Calculated properties

HfNb$_2$MoO$_6$ (R3) by GGA-PBEsol → frequency of the lowest Γ-point optical mode (negative values denote imaginary frequencies) 106.1 1/cm
CuAlSTe (I212121) by r²SCAN → atomic volume 22.6 Å^3/atom
antiperovskite Sc3InN (Pm-3m) by LDA → atomic volume 16.7 Å^3/atom; vs measured: volume = 17.60 Å³/atom (diffraction)
Mg2SSe (P-4m2) by G0W0+BSE → index of refraction at 589 nm (excitons included) 2.276
wurtzite gallium nitride, [0001]–[1-100] shear strain: +1.5% by WC → calculated VBM–CBM gap 1.85 eV; vs measured: unstrained GaN (hexagonal, P63mc): band gap = 3.4 eV
MnFePt$_2$ (I-4m2) by GGA-PBEsol → heat of formation -0.23 eV per atom
Mg$_2$Y$_2$Au$_2$AgZn (P-4m2) by r²SCAN → atomic volume 20.4 Å^3/atom
CoPdNi$_4$ (Cmmm), under biaxial strain of +2.25% in the (001) plane, other dimensions fixed by r²SCAN → frequency of the lowest Γ-point optical mode (negative values denote imaginary frequencies) 134.2 1/cm
RuRh$_3$ (Pmmm) by BEEF-vdW → calculated VBM–CBM gap 0.00 eV
Y$_2$ZrP$_3$ (Fmmm) by vdW-DF2 → calculated VBM–CBM gap 0.00 eV
cubic cesium potassium antimonide by HSE06 (remark: doubtful: it includes the strain energy of another functional's geometry) → heat of formation -0.45 eV per atom
WPt$_2$Cu (Pmmm) by HSE06 → v$_t$ (polycrystal) 2.493 km/s, θ$_D$ from the mean sound velocity 341.4 K
rhombohedral lanthanum ferrite (R-3c), at 5 GPa by PBEsol+SOC → magnetic moment 0.65 μB per atom; vs measured: LaFeO3 (orthorhombic perovskite, Pnma) at ambient pressure: saturation moment per atom = 0.0088 μB (single crystal, in a saturating field, weak ferromagnetic moment of canted antiferromagnet, bulk)
ZrTaRu$_2$ (P4/mmm) by SCAN+rVV10 → heat of formation -0.58 eV per atom
ordered In$_{0.4}$Ga$_{0.6}$P$_{0.4}$As$_{0.6}$ (Imm2) by GGA-PBEsol → atomic volume 23.7 Å^3/atom
TaCrSiC$_3$ (P3m1) by HISS → frequency of the lowest Γ-point optical mode (negative values denote imaginary frequencies) 87.37 1/cm